First-principles data

ZnO (F-43m) | HSE06@PBE | calculated E_g 2.46 eV [experimental value: band gap 3.27 eV (zinc blende)]
MgBe2N2 (P-3m1, No. 164), under an applied pressure of 1.5 GPa | GW (G₀W₀@PBEsol) | calculated E_g 5.67 eV
NaCl-type potassium iodide | HSE06 hybrid DFT | calculated E_g 4.91 eV [experimental value: band gap 6.0 eV (rocksalt)]
rock-salt calcium selenide | HSE06@PBE | calculated E_g 3.07 eV [experimental value: band gap 3.85 eV (NaCl structure, 2 K, indirect, X-Gamma)]
rhombohedral molybdenum diboride, ε_biax = +1.5% in the (0001) plane | DFT (PBEsol) | calculated E_g 0.00 eV [experimental value: unstrained MoB2 (hexagonal, P6/mmm): band gap 0 eV (metallic, no gap)]
rock-salt lithium chloride (Fm-3m, No. 225), under an applied pressure of 4 GPa | GW (G₀W₀@PBE) | calculated E_g 9.54 eV [experimental value: LiCl (rock salt, Fm-3m) at ambient pressure: band gap 9.4 eV (mostly low-temperature values)]
rock-salt rubidium iodide (Fm-3m, No. 225), under an applied pressure of 1 GPa | GW (G₀W₀@PBE) | calculated E_g 6.08 eV [experimental value: RbI (rock salt, Fm-3m) at ambient pressure: band gap 6.3 eV (mostly low-temperature values)]
α-potassium hydrogen fluoride | GW (G₀W₀@PBE) | calculated E_g 11.24 eV
AlB3N4 (P-43m) | GW (G₀W₀@PBEsol) | calculated E_g 5.12 eV
lanthanum oxychloride (LaOCl) (P4/nmm, No. 129), under an applied pressure of 3 GPa | HSE06@PBE | calculated E_g 5.97 eV
Mg3In (P63/mmc) | WC | calculated E_g 0.00 eV [experimental value: Mg3In (AuCu3 type, Pm-3m): band gap 0 eV (a metal, no gap)]
Sn3Si5 (P-4m2) | HSE06@PBE | calculated E_g 0.67 eV
wurtzite BP (P63mc) | GW (G₀W₀@PBE) | calculated E_g 1.65 eV [experimental value: BP (F-43m): band gap 2.0 eV (298 K)]
B2 TiRu (Pm-3m, No. 221), ε_biax = +1% in the (001) plane | r2SCAN meta-GGA | calculated E_g 0.00 eV [experimental value: unstrained TiRu (B2, Pm-3m): band gap 0 eV (a metal, no gap)]
Ca2AsI (R-3m, No. 166) | HSE06@PBE | calculated E_g 2.24 eV
zirconium orthosilicate (ZrSiO4) (I41/amd, No. 141) | DFT (PBE) | calculated E_g 4.62 eV [experimental value: band gap 7.1 eV (estimate from synchrotron-excited luminescence spectra)]
YScIn2N4 (P4mm, No. 99) | DFT (PBEsol) | calculated E_g 0.52 eV
rock-salt ScS (Fm-3m) | TPSS | calculated E_g 0.00 eV [experimental value: band gap 0 eV (a metal, no gap)]
zinc-blende ZnSe (F-43m), -0.8% biaxial strain in the (001) plane | GW (G₀W₀@PBE) | calculated E_g 2.40 eV [experimental value: ZnSe (F-43m): band gap 2.7 eV (p-type)]
A15 Mo3Al (Pm-3n), at 12 GPa | AM05 | calculated E_g 0.00 eV [experimental value: Mo3Al (A15, Pm-3n) at ambient pressure: band gap 0 eV (a metal, no gap)]
cubic boron arsenide, ε_biax = +1.6% in the (111) plane | PBE0 | calculated E_g 2.46 eV [experimental value: unstrained BAs (cubic (zinc blende), F-43m): band gap 1.82 eV (single crystal, 300 K, UV-visible absorption)]
zinc silicon nitride (ZnSiN2) (P3m1, No. 156), biaxially strained by +2% in the (10-10) plane, cell otherwise fixed | HSE06 hybrid DFT | calculated E_g 1.78 eV
rock-salt CaS (Fm-3m), at 4 GPa | r2SCAN meta-GGA | calculated E_g 2.70 eV [experimental value: CaS (Fm-3m) at ambient pressure: band gap 4.41 eV]
VSi3 (I4/mmm, No. 139) | DFT (PBEsol) | calculated E_g 0.00 eV